{"compound": "Ti7Sn8SbF48", "space_group": "P4/mmm", "method": "r2SCAN meta-GGA", "crystallographic density Dx [g cm⁻³]": 3.06, "energy relative to the most stable decomposition products [meV per atom]": 68, "cohesion energy [eV atom⁻¹]": 4.68}
{"compound": "TaNbSb", "space_group": "P4/nmm", "method": "r2SCAN meta-GGA", "formation energy per atom [eV atom⁻¹]": -0.17}
{"compound": "NiSn(BO3)2", "space_group": "R-3", "system": "neutral O vacancy, O-rich", "method": "r2SCAN meta-GGA", "E_form [eV]": 5.55}
{"compound": "half-Heusler MgAuSn", "space_group": "F-43m", "system": "(331) facet", "method": "r2SCAN meta-GGA", "surface energy per unit area [J/m²]": 0.90}
{"compound": "GaPHF", "space_group": "P-3m1", "method": "r2SCAN+rVV10", "shear modulus of elasticity [GPa]": 15, "modulus of elasticity in tension [GPa]": 37}
{"compound": "NaGeNbO5", "space_group": "P21/c", "method": "r2SCAN meta-GGA", "average volume per atom [Å^3/atom]": 12.9, "measured": "volume 12.87 Å³/atom (diffraction)"}
{"compound": "VW8O25", "space_group": "P2", "method": "r2SCAN meta-GGA", "crystallographic density Dx [g cm⁻³]": 6.82, "energy relative to the most stable decomposition products [meV per atom]": 18, "cohesion energy [eV atom⁻¹]": 6.43, "DOS at EF [per eV per atom]": 0.12}
{"compound": "wurtzite-derived Zn3MoN4", "method": "r2SCAN+rVV10", "formation energy per atom [eV atom⁻¹]": -0.39}